{"formula": "HfZrTi2Si8", "sg": "Amm2", "case": "+1% biaxial strain in the (001) plane", "xc": "PBEsol", "cell volume per atom [A^3/atom]": 15.2}
{"formula": "rock salt titanium nitride", "case": "-0.75% (110) biaxial strain", "measured": "unstrained TiN (Fm-3m): volume 9.49 Å³/atom (diffraction)", "xc": "GFN1-xTB (tight binding)", "cell volume per atom [A^3/atom]": 9.1}
{"formula": "Sc2InGaO6", "sg": "#164", "case": "+1.5% [11-20] uniaxial strain", "xc": "PET-MAD-S 1.6 (machine-learned potential)", "cell volume per atom [A^3/atom]": 12.2}
{"formula": "Hf2NbCN2", "sg": "Imm2", "xc": "r2SCAN", "cell volume per atom [A^3/atom]": 11.5}
{"formula": "ε-iron monosilicide", "xc": "PBEsol", "cell volume per atom [A^3/atom]": 10.8}
{"formula": "rock salt scandium antimonide", "sg": "#225", "measured": "volume 25.14 Å³/atom (diffraction)", "xc": "SevenNet-l3i5 (machine-learned potential)", "cell volume per atom [A^3/atom]": 25.6}
{"formula": "CuBC", "sg": "P-6m2", "xc": "LDA", "cell volume per atom [A^3/atom]": 8.0}
{"formula": "calcium fluoride (CaF2)", "sg": "#225", "measured": "volume 13.50 Å³/atom (100 K, diffraction)", "xc": "LDA+U", "cell volume per atom [A^3/atom]": 12.7}
{"formula": "ZnSnO2", "sg": "#99", "xc": "PBE+D3(BJ)+U", "cell volume per atom [A^3/atom]": 16.6}
{"formula": "Ga4TeSe3", "sg": "#156", "case": "+1% [0001] uniaxial strain", "xc": "PBE+D3(BJ)", "cell volume per atom [A^3/atom]": 25.9}
{"formula": "ZnIn2SiO6", "sg": "#187", "xc": "r2SCAN", "cell volume per atom [A^3/atom]": 11.6}
{"formula": "Ca3P2As4Cl4", "sg": "P3m1", "xc": "rev-vdW-DF2", "cell volume per atom [A^3/atom]": 23.7}